First-principles data

[r²SCAN+U] UMnO4 (Imma): largest atomic moment = 4.12 μB, magnetisation = 0.75 T, lead of parallel spins over the best other order = 5 meV per magnetic atom
[Boltzmann equation in r²SCAN, with Sr's mass set to 26] SrNb2O4 (Pbcm), temperature: 300, mass of: Sr, mass: 26.0: share of the lattice thermal conductivity that is tunnelling between modes at 300 K by the Boltzmann equation in r2SCAN, with one element's mass changed = 1.12 %, share of the heat-carrying phonons' scattering that is by four-phonon collisions at 300 K by the Boltzmann equation in r2SCAN, with one element's mass changed = 1.8 %, free path beyond which half of the heat is carried at 300 K by the Boltzmann equation in r2SCAN, with one element's mass changed = 71.7 nm, lattice thermal conductivity along a at 300 K by the Boltzmann equation in r2SCAN, with one element's mass changed = 39.78 W/(m K), lattice thermal conductivity along b at 300 K by the Boltzmann equation in r2SCAN, with one element's mass changed = 11.13 W/(m K), lattice thermal conductivity along c at 300 K by the Boltzmann equation in r2SCAN, with one element's mass changed = 38.09 W/(m K)
[r²SCAN+rVV10] PdZnIn (Pnma): density = 9.48 g/cm³, energy above competing phases = 47 meV/atom, cohesive energy = 3.34 eV/atom, states at Fermi level = 0.26 per eV per atom
[HSE] KC3O5N4H (P-1): calculated least direct gap = 3.81 eV
[r²SCAN] (102)-oriented InZn2AgSe4 surface (I-42m): ionization potential = 5.77 eV
[Boltzmann equation in r²SCAN] AlLiSe2 (Pna21): share of the lattice thermal conductivity that is tunnelling between modes at 300 K by the Boltzmann equation in r2SCAN = 1.16 %, ratio of the best direction's lattice thermal conductivity to the worst's at 300 K by the Boltzmann equation in r2SCAN = 1.15, lattice thermal conductivity in its worst direction at 300 K by the Boltzmann equation in r2SCAN = 8.54 W/(m K), mean width of the phonons, as a share of their frequency, at 300 K by the Boltzmann equation in r2SCAN = 1.24 %, mean lattice thermal conductivity at 300 K by the Boltzmann equation in r2SCAN = 9.11 W/(m K)
[r²SCAN+rVV10] tetragonal InTe (I4/mcm): bulk modulus = 25 GPa [measured: bulk modulus 28.7 GPa (high-pressure diffraction)]
[r²SCAN+rVV10] In3SbSe6 (P-1): volume = 28.6 Å³ per atom
[r²SCAN+U] pseudolyonsite (V2Cu3O8): calculated band gap = 1.89 eV [measured: V2Cu3O8 (phase not stated): band gap 2.0 eV (n-type, approximate)]
[r²SCAN] GaPt2Mg4Ge (P-4m2): energy of formation = -0.49 eV per atom
[r²SCAN] (10-17)-oriented Au7Ag6 surface (R-3m): work function = 4.64 eV
[r²SCAN] RuYCaSrO6 (P21), temperature: 300: share of the heat-carrying phonons' scattering that is by four-phonon collisions at 300 K by the Boltzmann equation in r2SCAN = 10.0 %, free path beyond which half of the heat is carried at 300 K by the Boltzmann equation in r2SCAN = 35.3 nm
[r²SCAN] (111)-oriented Zn3PdSc4 surface (P4/mmm): work function = 3.67 eV
[r²SCAN+rVV10, without spin-orbit coupling, at 300 K] Pb3CaTe4 (R-3m): density-of-states mass of the electrons = 0.30 mₑ, density-of-states mass of the holes = 0.22 mₑ
[r²SCAN] Li3Pb (Fm-3m), (331) surface (remark: perhaps lowered by a distortion): surface energy = 0.62 J/m²
[r²SCAN+rVV10] Pt2MgGe (Cmcm): spin polarisation of the current, negative for the minority spin = 0.00 %, root-mean-square Fermi velocity = 8.32 10⁵ m/s, lowest plasma frequency of any direction = 3.73 eV, resistivity times mean free path = 16.8 10⁻¹⁶ Ω m², resistivity times mean free path, along the best axis = 11.8 10⁻¹⁶ Ω m², resistivity times mean free path, along the worst axis = 31.6 10⁻¹⁶ Ω m²
[r²SCAN, harmonic] D019 SnMg3: root-mean-square displacement of Sn along one axis at 298 K by r2SCAN = 0.1164 Å
[HSE] In2CdGeP4 (I-42m): complexity factor of the electrons in HSE06 = 0.9, electron mass in HSE06, in the lightest direction = 0.11 mₑ, electron mass in HSE06, in the heaviest direction = 0.11 mₑ, least vertical distance from the electrons' band to the next, near its edge, in HSE06 = 0.56 eV, assured complexity factor of the electrons in HSE06 = 0.9, assured density-of-states mass of the electrons in HSE06 = 0.10 mₑ
[r²SCAN+rVV10] Cd4TeS3 (P-43m): density = 5.13 g/cm³, energy above competing phases = 33 meV/atom, cohesive energy = 2.82 eV/atom
[r²SCAN] Ti6CN2 (P42/mnm): product of λ and the phonons' mean square energy in r2SCAN, with any correction for spin-orbit coupling = 535 meV², logarithmic mean energy of the phonons that couple in r2SCAN, with any correction for spin-orbit coupling = 33.3 meV
[HSE] Er6CsCI12 (R-3): density = 5.93 g/cm³, energy above competing phases = 13 meV/atom
[r²SCAN with independent particles and HSE06's gap, at long wavelengths] HfTi3O8 (P2/c): long-wave birefringence by independent particles = 0.130, long-wave refractive index by independent particles = 2.30
[r²SCAN] (110)-oriented Co24Fe5 surface (I-43m): work function = 4.60 eV
[r²SCAN] Sn5Pd3Y2 (Cmc21): volume = 21.9 Å³ per atom